Calculated properties

formula, space group, system, method, remark, result, experimental value
NiSbSe4, "P2/m, monoclinic", "neutral Sb_i center, 24-atom cell", DFT (PBEsol), -, density of states within about 0.4 eV of the Fermi energy 0.504 states/eV per atom, -
Hf4AlNbC6, "C2, monoclinic", -, DFT (PBE), -, density of states within about 0.4 eV of the Fermi energy 0.175 states/eV per atom; ΔH_mix relative to Hf5NbC6 (C2/m) and Al5NbC6 (C2/m) 53.72 meV per atom, -
fcc nickel, -, -, LAK, -, density of states within about 0.4 eV of the Fermi energy 1.088 states/eV per atom; spin polarization near EF -77.33 %; largest local magnetic moment (spin contribution) 0.841 Bohr magnetons, "ordered moment 0.62 μB (for Ni, neutron scattering)"
SiSn, "P3m1, trigonal", "Bi_Sn center (site 1 of 3), 1 in 12", DFT (PBE), doubtful, density of states within about 0.4 eV of the Fermi energy 0.244 states/eV per atom, -
TaSiC2, "P3m1, trigonal", -, DFT (PBE), "doubtful: the average over energy may be far from the value at the Fermi level itself, and can even change the other way", density of states within about 0.4 eV of the Fermi energy 0.240 states/eV per atom, -
LaAg2, "Imma, orthorhombic", "Mg_Ag center, 1 in 16", r2SCAN meta-GGA, -, density of states within about 0.4 eV of the Fermi energy 0.761 states/eV per atom, -
PdAu, "R-3m, rhombohedral", "neutral V_Pd center, 32-atom cell", DFT (PBEsol), doubtful, density of states within about 0.4 eV of the Fermi energy 0.673 states/eV per atom, -
In4NSb3, "P-4m2, tetragonal", "Cd_In center (next to 2 N), 25% Cd", SCAN, -, density of states within about 0.4 eV of the Fermi energy 0.207 states/eV per atom, -
PtPdSi, "F-43m, cubic", "neutral Pd_Pt center, 24-atom cell", r2SCAN meta-GGA, doubtful, density of states within about 0.4 eV of the Fermi energy 0.368 states/eV per atom, -
Hf3Zr2N5, "C2/m, monoclinic", "neutral N_i center, 30-atom cell", r²SCAN+SOC, -, density of states within about 0.4 eV of the Fermi energy 0.251 states/eV per atom, -
Hf2Ti2VN5, "Imm2, orthorhombic", -, vdW-DF-cx, -, density of states within about 0.4 eV of the Fermi energy 0.507 states/eV per atom; spin polarization near EF 5.95 %, -
manganese diboride, "P6/mmm, hexagonal", "neutral V_B center, 24-atom cell", DFT (PBE), -, density of states within about 0.4 eV of the Fermi energy 0.313 states/eV per atom; cell spin magnetic moment 0.001 Bohr magnetons; largest local magnetic moment (spin contribution) 2.055 Bohr magnetons, -